DFT results

When ordered Hf0.75Zr0.25O2 [I-42m, #121] ((001) in-plane biaxial strain of +2%) is calculated with DFT-PBE, the volume is 12 Å³/atom. When ordered Ta1.5Nb0.5Se5 [Cm, #8] is calculated with DFT-PBEsol, the volume is 27 Å³/atom. When TbIrSi2 [Immm, #71] is calculated with PET-OMat-S (machine-learned potential), the volume is 18 Å³/atom. When KSnI2Br [P4/mmm, #123] is calculated with DFT-PBEsol, the volume is 43 Å³/atom. When AuGaTe2 [P3m1, #156] is calculated with optB88-vdW, the volume is 33 Å³/atom. We ran MACE-MPA-0 (machine-learned potential) on Mn4Co4CN [P4/mmm, #123] (at p = 1.5 GPa) and found that its volume is 10 Å³/atom. We ran DFT-PBEsol on ordered CoGe0.25Si0.75 [R3, #146] ((0001) in-plane biaxial strain of -2.25%) and found that its volume is 11 Å³/atom. When SnPtSe4 [P2/c, #13] (uniaxial strain ε = -0.8% along [010]) is calculated with rev-vdW-DF2, the volume is 24 Å³/atom. When Zr2NbN3 [P-3m1, #164] ((11-20) in-plane biaxial strain of +1.2%) is calculated with PET-OMAD-S (machine-learned potential), the volume is 11 Å³/atom. We ran DFT-r2SCAN on ordered Sc0.5Ga0.5N [P4/mmm, #123] and found that its volume is 11 Å³/atom. We ran DFT-PBEsol on CuLaNb2O7 [I-4m2, #119] and found that its volume is 13 Å³/atom. When Sn5MgO6 [P4mm, #99] is calculated with r2SCAN+D3(BJ), the volume is 17 Å³/atom. When Ba2SrTi3O9 [Pmm2, #25] is calculated with DFT-PBE, the volume is 13 Å³/atom. When rock-salt scandium antimonide [Fm-3m, #225] is calculated with revPBE, the volume is 26 Å³/atom. In experiments on it, the volume is 24.87 Å³/atom (diffraction). When BaCo2Ge2O7 [Cmcm, #63] is calculated with PBE+U, the volume is 16 Å³/atom. When ilmenite-type MnNiO3 ((0001) in-plane biaxial strain of -0.8%) is calculated with DFT-PBEsol, the volume is 9 Å³/atom.